With r2SCAN meta-GGA, we obtain for VAu2 (Cmcm) a crystal cohesive energy of 4.01 eV atom⁻¹.

With PBE0, we obtain for alpha-BeH2 (Ibam) a heat of formation of -0.1 eV atom⁻¹. Experimentally, BeH2 (phase not stated) has a formation enthalpy of -19 kJ/mol (298 K).

With vdW-DF3-opt2, we obtain for pyrophanite (manganese titanate) (remark: in its own antiferromagnetic order) a net spin moment of 0.0 μB/atom.

With BLYP, we obtain for clinopyroxene calcium magnesium metasilicate an atomic volume of 12 Å³ per atom. Experiment gives CaMgSi2O6 (C2/c) a volume of 10.97 Å³/atom (diffraction).

With r2SCAN+rVV10, we obtain for α-silver orthovanadate a heat of formation of -1.3 eV atom⁻¹.

With r2SCAN meta-GGA, we obtain for melilite-type CdGe2OS6Sr2 a heat of formation of -1.4 eV atom⁻¹.

Calculations on Bi12GeO20 (I23) with DFT (PBEsol) yield a heat of formation of -1.3 eV atom⁻¹.

Calculations on CsTe3TmZn (Cmcm, no. 63) with optB86b-vdW yield an atomic volume of 35 Å³ per atom. In the lab, it shows a volume of 34.86 Å³/atom (153 K, diffraction).

Calculations on rock-salt gadolinium nitride with DFT (PBE) yield an a-axis length of 4.987 Å. Experiment gives it a = 4.99 Å (NaCl type).

Calculations on Hf5Sn3 (P6_3/mcm, no. 193) with LAK yield a heat of formation of -0.3 eV atom⁻¹.

With r2SCAN+D4, we obtain for C15 HfV2 a spin contribution to the V magnetic moment of 1.04 μ_B.

Calculations on perovskite potassium zinc fluoride with r2SCANh yield an orientation-averaged shear modulus G of 41.0 GPa, an isotropic Young's modulus of 106 GPa, a ν (polycrystalline) of 0.295, a C11 of 148 GPa, a C12 of 55.3 GPa and a C13 of 55.3 GPa. In experiments on it, the shear modulus is 39.2 GPa (cubic perovskite, 295 K, Hill average of measured single-crystal elastic constants, ultrasonic pulse), the Poisson's ratio is 0.289 (perovskite, 295 K, Hill average of measured single-crystal constants, ultrasonic pulse), the C11 is 134.5 GPa and the C12 is 52.7 GPa.

With DFT (PBEsol), we obtain for alpha-aluminum a C33 of 121 GPa, a C44 of 36.9 GPa and a C66 of 36.9 GPa. In the lab, Al (Fm-3m) shows a C44 of 28.5 GPa (fcc).

With optB86b-vdW, we obtain for FeAl2O4 (iron aluminate) (Fd-3m, no. 227) a K0 of 194 GPa. In experiments on it, the bulk modulus is 211 GPa.

With HSE06 hybrid DFT, we obtain for Bi2Cl8Hg3S2 (C2/m, no. 12) a calculated minimum direct band gap of 3.91 eV. In experiments on it, the band gap is 3.26 eV (optical measurement).

With rVV10, we obtain for 1T-vanadium(II) chloride an atomic volume of 21 Å³ per atom.

Calculations on CsCl-type iron monoaluminide with BLYP yield a spin contribution to the Fe magnetic moment of 0.69 μ_B. As measured, it has an ordered moment of 0 μB (for Fe).

With revPBE+D3, we obtain for LiF (lithium fluoride) (Fm-3m, no. 225) a C33 of 133 GPa, a C44 of 63.6 GPa and a C66 of 63.6 GPa. Experiment gives it a C44 of 63.64 GPa (NaCl type, single crystal, 298 K).

Calculations on B4C (boron carbide) (Cm, no. 8) with vdW-DF3-opt2 yield an orientation-averaged shear modulus G of 199 GPa, an isotropic Young's modulus of 468 GPa and a ν (polycrystalline) of 0.177. Experimentally, B4C (phase not stated) has a Poisson's ratio of 0.164 (ceramic, derived from measured sound speeds, ultrasonic). Experimentally, B4C (rhombohedral boron carbide, R-3m) has a shear modulus of 195.7 GPa (ceramic, 300 K, resonant ultrasound spectroscopy). Experimentally, B4C (rhombohedral, R-3m) has a Young's modulus of 450 GPa (293 K).

With r2SCAN+rVV10, we obtain for spinel zinc thiochromite an a-axis length of 9.967 Å. As measured, ZnCr2S4 (Fd-3m) has a = 9.983 Å (cubic spinel, powder, 300 K, X-ray diffraction).

With RPBE, we obtain for In2Te3 (indium(III) telluride) (Imm2, no. 44) an a-axis length of 4.548 Å, a unit-cell parameter b of 13.802 Å and a cell length c of 6.683 Å.

Calculations on α-dibismuth trimolybdenum dodecaoxide with HSEsol yield an a-axis length of 7.646 Å, a unit-cell parameter b of 11.313 Å, a cell length c of 11.928 Å and a unit cell parameter beta of 114.96 deg.

With r2SCAN+D3, we obtain for orthorhombic barium orthosilicate a calculated minimum direct band gap of 5.44 eV.

With r2SCAN0, we obtain for AgI (F-43m) an ε∞ of 4.07. Experiment gives it an electronic permittivity of 4.72 (zinc blende).

With PBE+D3, we obtain for BaEu2O5Zn (Pnma, no. 62) a heat of formation of -2.6 eV atom⁻¹.

Calculations on Co3V (P6_3/mmc, no. 194) (structure relaxed at the r²SCAN level) with RPA (remark: from ferromagnetic hcp Co) yield a heat of formation of -0.1 eV atom⁻¹.

With DFT-LDA, we obtain for PbF2 (Fm-3m) (remark: of the electrons alone, at long wavelengths) an index of refraction of 1.86 and a linear birefringence of 0.000. When it is measured, the refractive index is 1.818 (cubic, single crystal, at 400 nm).

Calculations on downeyite (selenium dioxide) with r2SCANh yield a heat of formation of -0.7 eV atom⁻¹. Experiment gives SeO2 (P42/mbc) a formation enthalpy of -230.1 kJ/mol (298 K).

Calculations on Dy2S3 (dysprosium(III) sulfide) (Pnma, no. 62) with rev-vdW-DF2 yield an atomic volume of 21 Å³ per atom. In experiments on Dy2S3 (Pnma), the volume is 21.40 Å³/atom (diffraction).

Calculations on marcasite-type osmium diantimonide with AM05 yield an atomic volume of 21 Å³ per atom. In experiments on OsSb2 (Pnnm), the volume is 20.95 Å³/atom (diffraction).

Calculations on Mn2Nb (P6_3/mmc, no. 194) with r2SCAN+D3 yield an a-axis length of 4.992 Å and a cell length c of 7.999 Å. As measured, it has a = 4.88, c = 7.98 Å (C14).

With LAK, we obtain for scheelite-type barium tungstate a C33 of 91.3 GPa, a C44 of 30.5 GPa and a C66 of 39.0 GPa.